First-principles data

Crystal & Symmetry & Case & Functional & Result & lab value \\
\hline
alpha-Li$_3$N & - & biaxial ε$_∥$ = +2%, (0001) plane & r2SCAN meta-GGA & average volume per atom 11.3 Å3/atom & unstrained Li3N (P6/mmm): volume 11.36 Å³/atom (diffraction) \\
Ba2SrCaS4 & P2/m & - & DFT (PBEsol) & aggregate shear-wave velocity V$_S$ 2.766 km s⁻¹; θ$_D$ from elastic constants 301.1 K & - \\